First-principles data

Crystal & Symmetry & Theory & Remark & Result & measured \\
\hline
ν-DyBO3 & - & DFT-PBE & 4f moments left out & net spin moment 0.00 μ_B/atom & - \\
TlS & C2 & r²SCAN with spin-orbit coupling & - & r2SCAN spin splitting at the valence band maximum 2 meV; r2SCAN Rashba coefficient α_R at the valence band maximum 0.12 eV Å; uniaxial share of the spin texture around the valence band maximum, calculated with r2SCAN 90 %; overall weight of one spin axis in the VB-edge spin texture with the r2SCAN meta-GGA 90 %; CB-edge spin splitting Δ_c from r2SCAN 119 meV & - \\
Tl2GeBr6 & P-3m1 & rev-vdW-DF2 & - & formation energy per atom -0.64 eV/atom & - \\
K3AuO & Pm-3m & DFT-HSE06 & - & calculated band gap E_g 1.47 eV & - \\
LaMnGe & P4/nmm & DFT-PBE & - & maximum on-site magnetic moment 3.13 μ_B; J_s 0.00 T; spin polarization ratio at the Fermi energy (absolute value) 0.0 %; lowest energy among non-FM spin configurations, referenced to FM -163 meV per magnetic atom & ordered moment = 3.58 μB (for Mn, 2 K, neutron powder diffraction) \\
stishovite (SiO2) & P42/mnm & DFT-HSE06 & - & calculated direct band gap 7.66 eV & optical gap = 8.75 eV (single crystal, 290 K, optical absorption threshold) \\
V2O5 & Fdd2 & DFT-r2SCAN & - & V/N 19.2 Å³ per atom & V2O5 (Pmmn): volume = 12.65 Å³/atom (diffraction) \\
NeWI3 & P-6 & r²SCAN+rVV10 & - & V/N 35.1 Å³ per atom & - \\
GdGa3 & Pm-3m & DFT-r2SCAN & - & modulus of rigidity 45 GPa; Young's modulus E 111 GPa & - \\
Zn2BeCrN4 & I-4 & DFT-r2SCAN & - & D_calc 5.10 g/cm³; energy relative to competing phases 55 meV per atom; crystal binding energy relative to isolated atoms 4.13 eV/atom & - \\
Cs2CN2 & C2/m & DFT-r2SCAN & - & formation energy per atom -0.56 eV/atom & - \\
BaLaNiO4 & I4mm & r²SCAN+U & - & calculated band gap E_g 0.00 eV & - \\
Na2AgTaS4 & I-4 & r²SCAN+rVV10 & - & D_calc 4.09 g/cm³; crystal binding energy relative to isolated atoms 4.27 eV/atom & - \\
FeThI5Cl & P1 & r²SCAN+U & - & formation energy per atom -1.15 eV/atom & - \\
Ca2ScSi2 & P4/mbm & DFT-r2SCAN & - & V/N 23.9 Å³ per atom & - \\
Tm(OH)3 & P1 & optB86b-vdW & - & D_calc 5.54 g/cm³ & Tm(OH)3 (P63/m): density = 6.28 g/cm³ \\